DFT results

Calculations on Cs2Ni(CN)3 (I-4) with r2SCAN yield a formation energy of -0.27 eV/atom. With r2SCAN+U, we obtain for monoclinic Sr4Co2O7 (C2/m) a computed smallest direct band-gap energy Eg,dir of 1.11 eV. With r2SCAN+rVV10, we obtain for Ba2SbI (Fd-3m) a magnetic moment per atom of 0.00 μB/atom. With PBE, we obtain for orthorhombic Cd2PdI6 (F222) an atomic volume of 82.4 Å^3/atom. Calculations on orthorhombic MnFeSiO4 (Cmc2_1) with HSE06 yield an Eg (HSE06) of 2.79 eV. Calculations on tetragonal MnFe2P2 (I4/mmm) with PBE yield an atomic volume of 12.3 Å^3/atom. As measured, Ba2CaWO6 (I4/m) has a band gap of 3.6 eV (powder, diffuse reflectance). Calculations on tetragonal Ba2CaWO6 (I4/m) with PBE yield a computed smallest direct band-gap energy Eg,dir of 2.94 eV. With r2SCAN+rVV10, we obtain for rhombohedral As4Te3 (R-3m) an atomic volume of 26.5 Å^3/atom. With r2SCAN, we obtain for U4NiSi3 (I4/mcm) a formation energy of -0.38 eV/atom. With r2SCAN+U+rVV10, we obtain for FeOsCl8 (Immm) a ρ_calc of 3.72 g/cm3 and an energy relative to competing phases of 59 meV per atom. Calculations on Fe2OBr4 (C2/m) (transition: Néel) with r2SCAN+U+rVV10 fit to orders, mean field yield a Néel temperature in the mean-field approximation from a fit to the energies of magnetic configurations of 950 K. Experiment gives VH2 (Fm-3m) a density of 4.51 g/cm³ and a cohesive energy of 3.42 eV per atom. With r2SCAN, we obtain for γ-VH2 (Fm-3m) a ρ_calc of 4.79 g/cm3, a cohesive energy per atom of 3.35 eV/atom and a DOS(EF) of 0.443 per eV per atom.